Calculated properties

## GaZr<sub>2</sub> (space group I4/mcm)
DFT-r2SCAN results
shear elastic modulus: 60 GPa
Young's modulus: 152 GPa

## alpha-Ti
DFT-r2SCAN results
density: 4.59 g/cc
energy above the convex hull of competing phases: 22 meV per atom
energy of cohesion: 4.67 eV atom⁻¹
total DOS at the Fermi energy: 0.81 per eV per atom
experiment: density = 4.5 g/cm³ (wire), cohesive energy = 4.855 eV per atom

## ZnBa<sub>2</sub>S<sub>3</sub> (space group Pnma)
the study of doping limits (r2SCAN, against HSE06's band edges) results
n-type pinning energy below the CBM: 0.22 eV
p-type doping limit relative to the valence band maximum: 0.20 eV
larger of the n-type and p-type doping limits: 0.22 eV

## Bi<sub>2</sub>TmO<sub>4</sub>I (space group P4/mmm), (0 0 1) slab
band alignment in G0W0 (on r2SCAN's bands) results
remark: 4f levels left out
G0W0 ionization potential: 7.86 eV
G0W0 electron affinity of the most stable surface: 5.05 eV

## CuCa (space group Cmcm), (1 1 1) slab
DFT-r2SCAN results
work function φ: 3.0 eV

## AuCu3-type Tl<sub>3</sub>Y (space group Pm-3m)
DFT-r2SCAN results
net magnetic moment μ: 0.0 μB/atom

## TiHfBa<sub>2</sub>O<sub>6</sub> (space group Fm-3m), neutral V<sub>Hf</sub> defect, Hf-rich
DFT-r2SCAN results
E<sub>f</sub>: 14.5 eV

## chalcopyrite CuAlS2 (space group I-42d)
an optimally tuned hybrid (PBE-based) results
tuned short-range exact-exchange mixing parameter: 25.9 %
spread of the WF selected for tuning: 3.08 Å²

## AgTlTe (space group Pnma)
r2SCAN+rVV10 results
mean atomic volume: 28 Å^3/atom
experiment: volume = 27.63 Å³/atom (diffraction)

## InAl2P3 (space group Cc)
DD-RSH-CAM with spin-orbit coupling results
calculated excess of the smallest direct bandgap over the fundamental bandgap at the DD-RSH-CAM level: 0.21 eV

## layered α-AlLiO<sub>2</sub>
G0W0 with the Bethe-Salpeter equation (from r2SCAN) results
energy of the lowest-lying direct excitonic state at the G₀W₀+BSE level: 9.48 eV
calculated binding energy of the exciton associated with the optical gap: 0.76 eV

## Ir<sub>7</sub>Cr (space group Fm-3m)
DFT-r2SCAN results
density: 20.64 g/cc
energy above the convex hull of competing phases: 6 meV per atom
energy of cohesion: 6.80 eV atom⁻¹
total DOS at the Fermi energy: 0.68 per eV per atom

## LaNbGe3 (space group P63/mmc), (20-21) surface
r2SCAN+rVV10 results
work function φ: 3.8 eV

## MnYB (space group P4/nmm), (0 0 1) slab
BEEF-vdW, on RPBE's structures results
BEEF-vdW oxygen adsorption energy E<sub>ads</sub>: -2.75 eV

## langasite-type SnGa<sub>5</sub>La<sub>3</sub>O<sub>14</sub>, neutral V<sub>La</sub> defect, La-rich
DFT-r2SCAN results
E<sub>f</sub>: 15.2 eV

## Ag<sub>6</sub>SiO<sub>8</sub>S (space group I4<sub>1</sub>/amd), Al<sub>Si</sub> defect
the study of a defect (r2SCAN, along one configuration coordinate) results
room-temperature spectral width of the acceptor emission: 0.23 eV

## IrHfGe (space group Pnma), (2 1 0) slab
DFT-r2SCAN results
surface energy: 1.8 J/m^2

## In<sub>2</sub>CdGeN<sub>4</sub> (space group I-42m)
HSE06+D3 results
net magnetic moment μ: 0.0 μB/atom

## Bi<sub>2</sub>Ca<sub>3</sub>O (space group Cmcm)
DFT-r2SCAN results
shear elastic modulus: 25 GPa
Young's modulus: 62 GPa

## C<sub>2</sub>HN<sub>7</sub>O<sub>6</sub> (space group P2<sub>1</sub>/c)
r2SCAN+rVV10 results
bulk elastic modulus: 14 GPa

## KAu2Bi4 (space group P42/mnm), (211) surface
r2SCAN+rVV10 results
remark: perhaps lowered by a distortion
surface energy: 0.5 J/m^2

## Mo<sub>2</sub>O<sub>3</sub> (space group R-3c)
DFT-r2SCAN results
density: 7.62 g/cc
energy of cohesion: 5.83 eV atom⁻¹
total DOS at the Fermi energy: 0.125 per eV per atom

## Fe2P5O16 (space group P2/c)
a learned potential, on slabs that it relaxed and DFT didn't results
mean surface energy γ of the equilibrium morphology (slabs relaxed by ML force field, not by DFT): 0.60 J/m^2
Wulff area fraction of the main facet family from slabs relaxed with a machine-learning potential but not with DFT: 38 %
flatness of the Wulff construction from slabs optimized with a machine-learned interatomic potential and not with DFT: 1.18
elongation of the Wulff construction from slabs optimized with a machine learning interatomic potential but not with DFT: 1.08
ECS sphericity from MLFF-relaxed slabs without DFT relaxation: 0.89

## Ag<sub>16</sub>Ge<sub>7</sub>RuO<sub>24</sub> (space group P1), (1 1 0) slab
DFT-r2SCAN results
surface energy: 0.8 J/m^2